DFT results

With PET-OMat-S (machine-learned potential), we obtain for monoclinic Ta₇NbC₈ (C2/m) (-1% biaxial strain in the (001) plane) an average volume per atom of 11 A^3/atom.

Calculations on Sc6InN7 (Immm) (-1.5% uniaxial strain along [010]) with DFT-PBE yield an average volume per atom of 12 A^3/atom.

With DFT (LDA), we obtain for Ge4SeTe3 (C2/m) (at 2 GPa) an average volume per atom of 24 A^3/atom.

Calculations on rhombohedral Sc₄AlN₅ (R-3m) (-1.5% uniaxial strain along [11-20]) with DFT-PBE yield an average volume per atom of 11 A^3/atom.

Calculations on rhombohedral Si₃C (R3m) (at 20 GPa) with DFT-PBE yield an average volume per atom of 12 A^3/atom.

With SevenNet-0 (machine-learned potential), we obtain for orthorhombic Zr₂NbO₆ (Immm) an average volume per atom of 11 A^3/atom.

With MACE-MPA-0 (machine-learned potential), we obtain for ferroelectric lithium niobate an average volume per atom of 11 A^3/atom. Measurements on it find a volume of 10.55 Å³/atom (diffraction).

With GFN1-xTB (tight binding), we obtain for monoclinic W₂Se₃S (Cm) (-3% biaxial strain in the (100) plane) an average volume per atom of 17 A^3/atom.